DFT results

Hg4Se2Te3Zn in No. 44
functional: N12-SX
calculated E_gap: 0.00 eV

CdHg2S5SeZn3 in No. 8
functional: PBEsol
frequency of the lowest Γ-point optical mode (negative values denote imaginary frequencies): 16.79 cm^-1

Ta4Ti3 in No. 191
functional: SevenNet-l3i5 (machine-learned potential)
C44: 37.22 GPa
Poisson's ratio (Voigt–Reuss–Hill average): 0.410
aggregate compressional wave velocity V_P: 4.290 km/s
v_t (polycrystal): 1.673 km/s
θ_D^el: 216.5 K

In3BP4 in P-4m2
functional: LDA
average volume per atom: 20.7 Å³/atom

Al2BaLaO6 in No. 225
functional: HSE06
remark: without LO-TO splitting
highest-frequency Γ mode without LO–TO splitting: 717 cm^-1

GaLaPt2 in No. 166
functional: HSE06
remark: doubtful: it includes the strain energy of another functional's geometry
E_f: -1.13 eV per atom

rhombohedral KNbO3 in R3m, +1% biaxial strain in the (0001) plane
functional: LAK
strain energy per atom: 1.872 meV per atom
direction-averaged in-plane stress σ_ip (positive for tension): 2.579 GPa

Sr2SiN2F2 in P-3m1
functional: PET-MAD-S 1.6 (machine-learned potential)
average volume per atom: 18.5 Å³/atom

HfN3NbZr in No. 156, -0.75% biaxial strain in the (0001) plane
functional: PET-OMat-S (machine-learned potential)
strain energy per atom: 1.296 meV per atom
direction-averaged in-plane stress σ_ip (positive for tension): -2.337 GPa

α-CaF2
functional: HSE06
calculated E_gap: 9.44 eV
measured: band gap 12.1 eV

PbO in P63/mmc
functional: B1WC
average volume per atom: 16.9 Å³/atom
measured: PbO (P4/nmm): volume 19.64 Å³/atom (2 K, diffraction)

AgAuInNi in No. 119
functional: r2SCAN-L
calculated E_gap: 0.00 eV

AuBrI3Tl in No. 9
functional: rVV10
remark: doubtful: the gap is so narrow that the bands may be inverted
hole eff. mass (directional harmonic avg.): 0.814 m_e

AuBrSe in No. 2
functional: rVV10
average volume per atom: 28.4 Å³/atom
measured: AuBrSe (Pnma): volume 25.44 Å³/atom (diffraction)

Li4BaP2 in R-3m
functional: RS-DDH
calculated E_gap: 1.38 eV

HOY in No. 166
functional: r2SCAN+D3(BJ)
calculated direct band gap: 4.200 eV